Computed values

Q: What does PET-OMAD-S (machine-learned potential) give for cubic Laves phase YRh2?
A: The GH is 68.41 GPa, the isotropic Young's modulus in the Voigt–Reuss–Hill (VRH) scheme is 179.9 GPa, the elastic constant C11 is 231.8 GPa, the elastic constant C12 is 127.5 GPa, the elastic constant C44 is 82.01 GPa and the Poisson's ratio from the Hill-averaged bulk and shear moduli is 0.315.

Q: What does PET-OMAD-S (machine-learned potential) give for orthorhombic SrSi (strontium monosilicide) [Cmcm, no. 63]?
A: The GH is 28.16 GPa, the isotropic Young's modulus in the Voigt–Reuss–Hill (VRH) scheme is 69.30 GPa, the Poisson's ratio from the Hill-averaged bulk and shear moduli is 0.231, the isotropic aggregate VP is 4.730 km/s, the isotropic aggregate VS is 2.799 km/s and the θD from the mean sound velocity is 308.7 K.

Task: estimate the PET-OMAD-S (machine-learned potential) result for CsCl-type HfRu.
Answer: GH 98.31 GPa, isotropic Young's modulus in the Voigt–Reuss–Hill (VRH) scheme 252.8 GPa, elastic constant C11 373.6 GPa, elastic constant C12 107.9 GPa, elastic constant C44 80.24 GPa and Poisson's ratio from the Hill-averaged bulk and shear moduli 0.286

Task: estimate the PET-OMAD-S (machine-learned potential) result for orthorhombic Co2ZrSi2 [Fmmm, no. 69].
Answer: GH 106.6 GPa, isotropic Young's modulus in the Voigt–Reuss–Hill (VRH) scheme 267.5 GPa, frequency of the highest optical mode at Γ in the computed cell 505.3 cm⁻¹, Poisson's ratio from the Hill-averaged bulk and shear moduli 0.255, isotropic aggregate VP 6.953 km/s and isotropic aggregate VS 3.987 km/s

Task: estimate the MACE-MPA-0 (machine-learned potential) result for GaBAsSb [R3m].
Answer: GH 36.16 GPa, isotropic Young's modulus in the Voigt–Reuss–Hill (VRH) scheme 92.92 GPa, elastic constant C11 127.8 GPa, elastic constant C12 50.01 GPa, elastic constant C13 39.67 GPa and elastic constant C33 133.5 GPa

Q: What does PET-OMAD-S (machine-learned potential) give for rhombohedral Ca2NCl (calcium nitride chloride) [R-3m, no. 166]?
A: The GH is 40.98 GPa, the isotropic Young's modulus in the Voigt–Reuss–Hill (VRH) scheme is 100.7 GPa, the elastic constant C11 is 128.1 GPa, the elastic constant C12 is 34.26 GPa, the elastic constant C13 is 32.61 GPa and the elastic constant C33 is 104.6 GPa.

Q: What does GGA-PBEsol give for wurtzite indium(III) arsenide [P6_3mc, no. 186]?
A: The GH is 25.43 GPa, the isotropic Young's modulus in the Voigt–Reuss–Hill (VRH) scheme is 66.18 GPa, the elastic constant C11 is 92.07 GPa, the elastic constant C12 is 41.81 GPa, the elastic constant C13 is 30.81 GPa and the elastic constant C33 is 108.8 GPa.
Measurements on InAs (F-43m) find a shear modulus of 28 GPa and a Young's modulus of 74 GPa.

Q: What does GGA-PBEsol give for MgGeN2 [R3m] (+2.4% biaxial strain in the (0001) plane)?
A: The GH is 65.95 GPa, the isotropic Young's modulus in the Voigt–Reuss–Hill (VRH) scheme is 166.5 GPa, the elastic constant C11 is 216.4 GPa, the elastic constant C12 is 73.60 GPa, the elastic constant C13 is 50.19 GPa and the elastic constant C33 is 270.0 GPa.

Q: What does PET-MAD-S 1.6 (machine-learned potential) give for ScInAlN3 [P3m1]?
A: The GH is 134.4 GPa, the isotropic Young's modulus in the Voigt–Reuss–Hill (VRH) scheme is 334.4 GPa, the elastic constant C11 is 418.7 GPa, the elastic constant C12 is 139.5 GPa, the elastic constant C13 is 94.73 GPa and the elastic constant C33 is 462.0 GPa.

Q: What does PET-OMat-S (machine-learned potential) give for D022 tantalum trialuminide?
A: The GH is 87.69 GPa, the isotropic Young's modulus in the Voigt–Reuss–Hill (VRH) scheme is 214.9 GPa, the elastic constant C11 is 211.8 GPa, the elastic constant C12 is 106.2 GPa, the elastic constant C13 is 70.15 GPa and the elastic constant C33 is 256.6 GPa.

Task: estimate the r²SCAN result for epsilon-zirconium(II) hydride (remark: doubtful).
Answer: GH 26.02 GPa, Poisson's ratio from the Hill-averaged bulk and shear moduli 0.411, isotropic aggregate VP 5.540 km/s, isotropic aggregate VS 2.148 km/s and θD from the mean sound velocity 346.7 K

Task: estimate the PET-OMAD-S (machine-learned potential) result for trigonal ordered Mg0.5Cd0.5Te [P3m1, no. 156].
Answer: GH 12.07 GPa, isotropic Young's modulus in the Voigt–Reuss–Hill (VRH) scheme 32.72 GPa, elastic constant C11 54.64 GPa, elastic constant C12 31.90 GPa, elastic constant C13 25.96 GPa and elastic constant C33 62.25 GPa

Q: What does GGA-PBEsol give for wurtzite gallium(III) nitride (uniaxially strained by -3% along [0001])?
A: The GH is 105.9 GPa, the isotropic Young's modulus in the Voigt–Reuss–Hill (VRH) scheme is 270.8 GPa, the elastic constant C11 is 351.9 GPa, the elastic constant C12 is 139.4 GPa and the elastic constant C13 is 118.8 GPa.
In experiments on unstrained GaN (P63mc), the shear modulus is 118 GPa, the Young's modulus is 295 GPa (nanoindentation) and the C12 is 145 GPa (298 K). In experiments on unstrained GaN (wurtzite, P63mc), the C11 is 390 GPa (single crystal, bulk) and the C13 is 106 GPa (single crystal, bulk).

Task: estimate the GGA-PBEsol result for antiperovskite Sr3PbO [Pm-3m].
Answer: GH 37.27 GPa, isotropic Young's modulus in the Voigt–Reuss–Hill (VRH) scheme 88.27 GPa, elastic constant C11 90.90 GPa, elastic constant C12 24.40 GPa, elastic constant C44 40.22 GPa and Poisson's ratio from the Hill-averaged bulk and shear moduli 0.184

Task: estimate the PET-OMAD-S (machine-learned potential) result for rock-salt SnSe [Fm-3m].
Answer: GH 22.42 GPa, isotropic Young's modulus in the Voigt–Reuss–Hill (VRH) scheme 59.40 GPa, elastic constant C11 136.4 GPa, elastic constant C12 16.62 GPa, elastic constant C44 9.94 GPa and Poisson's ratio from the Hill-averaged bulk and shear moduli 0.325
Experimentally, SnSe (Pnma) has a Young's modulus of 26.4 GPa (ultrasonic pulse echo) and a Poisson's ratio of 0.37 (ultrasonic pulse echo). Experimentally, SnSe (α, Pnma) has a shear modulus of 16 GPa.

Task: estimate the PET-OMAD-S (machine-learned potential) result for Mg3ZnO4 [Pm-3m].
Answer: GH 113.5 GPa, isotropic Young's modulus in the Voigt–Reuss–Hill (VRH) scheme 279.3 GPa, frequency of the highest optical mode at Γ in the computed cell 519.9 cm⁻¹, mixing enthalpy with respect to Fm-3m MgO and Fm-3m ZnO -8.013 meV per atom, Poisson's ratio from the Hill-averaged bulk and shear moduli 0.231 and isotropic aggregate VP 8.548 km/s

Task: estimate the GGA-PBEsol result for zinc-blende beryllium telluride (under an applied pressure of 2 GPa).
Answer: GH 42.24 GPa, isotropic Young's modulus in the Voigt–Reuss–Hill (VRH) scheme 105.0 GPa, elastic constant C11 108.5 GPa, elastic constant C12 47.89 GPa and elastic constant C44 52.75 GPa
When BeTe (F-43m) is measured, the C11 is 89 GPa (film, Raman frequencies of folded acoustic phonons).

Task: estimate the GGA-PBEsol result for zircon-type LuPO4 [I41/amd].
Answer: GH 72.13 GPa, isotropic Young's modulus in the Voigt–Reuss–Hill (VRH) scheme 187.7 GPa, elastic constant C11 294.4 GPa, elastic constant C12 33.23 GPa, elastic constant C13 104.2 GPa and elastic constant C33 381.4 GPa
As measured, it has a shear modulus of 73.3 GPa (Hill average of elastic constants measured by Brillouin scattering), a Young's modulus of 192.1 GPa (Hill average of elastic constants measured by Brillouin scattering), a C11 of 320 GPa (Brillouin scattering), a C12 of 36 GPa (Brillouin scattering), a C13 of 115 GPa (Brillouin scattering) and a C33 of 382 GPa (Brillouin scattering).

Task: estimate the GGA-PBEsol result for tetragonal Sr2Bi [I4/mmm, no. 139].
Answer: GH 19.72 GPa, isotropic Young's modulus in the Voigt–Reuss–Hill (VRH) scheme 47.68 GPa, elastic constant C11 47.65 GPa, elastic constant C12 12.72 GPa, elastic constant C13 13.82 GPa and elastic constant C33 74.48 GPa

Q: What does PET-OMAD-S (machine-learned potential) give for tetragonal IrRh [P4/mmm, no. 123]?
A: The GH is 216.7 GPa, the isotropic Young's modulus in the Voigt–Reuss–Hill (VRH) scheme is 534.5 GPa, the frequency of the highest optical mode at Γ in the computed cell is 223.6 cm⁻¹, the enthalpy of mixing ΔH_mix with respect to pure Fm-3m iridium and Fm-3m rhodium is -11.15 meV per atom, the Poisson's ratio from the Hill-averaged bulk and shear moduli is 0.234 and the isotropic aggregate VP is 5.917 km/s.

Q: What does GGA-PBEsol give for cubic LiPt2 [Fd-3m, no. 227]?
A: The GH is 80.35 GPa, the isotropic Young's modulus in the Voigt–Reuss–Hill (VRH) scheme is 205.6 GPa, the elastic constant C11 is 226.4 GPa, the elastic constant C12 is 119.4 GPa, the elastic constant C44 is 105.5 GPa and the Poisson's ratio from the Hill-averaged bulk and shear moduli is 0.279.

Q: What does PET-OMAD-S (machine-learned potential) give for In2GaN3 [I-4m2]?
A: The GH is 61.64 GPa, the isotropic Young's modulus in the Voigt–Reuss–Hill (VRH) scheme is 161.9 GPa, the elastic constant C11 is 245.9 GPa, the elastic constant C12 is 64.05 GPa, the elastic constant C13 is 121.3 GPa and the elastic constant C33 is 193.9 GPa.

Q: What does PET-OMAD-S (machine-learned potential) give for rhombohedral HfMg2B6 [R-3m, no. 166]?
A: The GH is 156.0 GPa, the isotropic Young's modulus in the Voigt–Reuss–Hill (VRH) scheme is 364.7 GPa, the frequency of the highest optical mode at Γ in the computed cell is 784.2 cm⁻¹, the mixing enthalpy with respect to P6/mmm MgB2 and P6/mmm HfB2 is 44.52 meV per atom, the Poisson's ratio from the Hill-averaged bulk and shear moduli is 0.169 and the isotropic aggregate VP is 8.350 km/s.

Task: estimate the MACE-MPA-0 (machine-learned potential) result for tetragonal TiIrAl [I4mm, no. 107].
Answer: GH 73.34 GPa, isotropic Young's modulus in the Voigt–Reuss–Hill (VRH) scheme 192.3 GPa, elastic constant C11 268.3 GPa, elastic constant C12 136.7 GPa, elastic constant C13 119.1 GPa and elastic constant C33 244.2 GPa